DFT results

crystal & symmetry & theory & remark & result & experimental value \\
\hline
CsRb₃Ir₂Sb₄ & #38 & r2SCAN meta-GGA & - & crystal density 5.332 g/cm³; average nearest-neighbor distance 2.968 Å; length of lattice vector a 7.190 Å; length of lattice vector b 9.054 Å; c 12.06 Å; mean distance between the iridium site and the 4 closest atoms 2.643 Å & - \\
ScTi3Bi2P2 & P3m1 & r2SCAN meta-GGA & - & crystal density 7.051 g/cm³; average nearest-neighbor distance 2.594 Å; length of lattice vector a 3.713 Å; c 13.18 Å; mean distance between the scandium site and the 3 closest atoms 2.587 Å & - \\
TiIn₇ & #225 & r2SCAN meta-GGA & - & crystal density 7.510 g/cm³; average nearest-neighbor distance 3.217 Å; length of lattice vector a 9.098 Å; mean distance between the indium site and the 12 closest atoms 3.217 Å & - \\
ScNiBi₂ & #129 & DFT (PBEsol) & - & crystal density 10.02 g/cm³; average nearest-neighbor distance 2.828 Å; length of lattice vector a 4.422 Å; c 8.841 Å; mean distance between the scandium site and the 13 closest atoms 3.159 Å & - \\
Li₄SnS₄ & #121 & DFT (PBEsol) & - & crystal density 2.413 g/cm³; average nearest-neighbor distance 2.432 Å; length of lattice vector a 6.039 Å; c 10.37 Å; mean distance between the tin site and the 4 closest atoms 2.372 Å & Li4SnS4 (orthorhombic, Pnma): density = 2.6 g/cm³ (100 K, X-ray density) \\
MnFe₄Pt₃Pd₄ & #47 & r2SCAN meta-GGA & not the ground state & crystal density 12.50 g/cm³; average nearest-neighbor distance 2.657 Å; length of lattice vector a 3.734 Å; length of lattice vector b 3.954 Å; c 11.60 Å; mean distance between the palladium site and the 12 closest atoms 2.728 Å & - \\
C₂₄H₁₅PF₆O₈S₈ & #2 & rVV10 & - & crystal density 1.994 g/cm³; average nearest-neighbor distance 1.328 Å; length of lattice vector a 7.130 Å; length of lattice vector b 9.981 Å; c 10.77 Å; mean distance between the phosphorus site and the 6 closest atoms 1.647 Å & a = 7.248, b = 10.268, c = 10.859 Å (270 K, synchrotron X-ray diffraction, on the paper's own axes) \\
CaCdPH & #166 & DFT (PBEsol) & - & crystal density 4.194 g/cm³; average nearest-neighbor distance 2.267 Å; length of lattice vector a 4.225 Å; c 28.35 Å; mean first-shell distance at the Cd site 1.895 Å & - \\